DFT results

When LiMnP in No. 129 is calculated with r2SCAN, the V/N is 16.4 Å^3/atom.
We ran r2SCAN+U on BeMnF₄ in No. 141 and found that its V/N is 10.7 Å^3/atom.
When Ge₅B₂O₁₃ in No. 5 is calculated with PBE, the V/N is 28.9 Å^3/atom.
We ran r2SCAN on ordered Cs₀.₅Rb₀.₅TcI₃ in No. 225 and found that its V/N is 41.0 Å^3/atom.
We ran r2SCAN+D4 on As2Te in P-3m1 and found that its V/N is 25.1 Å^3/atom.
We ran r2SCAN on BaSnS2 in P21/c and found that its V/N is 29.7 Å^3/atom. In the lab, it shows a volume of 28.57 Å³/atom (diffraction).
When TaRe2B6 in Cmcm is calculated with r2SCAN, the V/N is 9.4 Å^3/atom.
We ran r2SCAN on Y3Pd4 in R-3 and found that its V/N is 20.6 Å^3/atom.
When Mg₃ZnO₃F₂ in No. 156 is calculated with r2SCAN+rVV10, the V/N is 10.1 Å^3/atom.
When CsFe(CO3)2 in R-3 is calculated with HSE06, the V/N is 14.2 Å^3/atom.
When Li₂Ba in No. 140 is calculated with r2SCAN, the V/N is 36.5 Å^3/atom.
We ran HSE06 on RbMnCl₄ in No. 148 and found that its V/N is 29.9 Å^3/atom.
We ran PBE on SrAgSb in No. 194 and found that its V/N is 29.1 Å^3/atom. Measurements on it find a volume of 27.93 Å³/atom (diffraction).
We ran r2SCAN+rVV10 on CsPdGaSe₃ in No. 63 and found that its V/N is 32.6 Å^3/atom.
We ran r2SCAN on CsTlTa2S6 in Cm and found that its V/N is 29.7 Å^3/atom.
We ran r2SCAN+rVV10 on AlTeBr in No. 14 and found that its V/N is 32.3 Å^3/atom.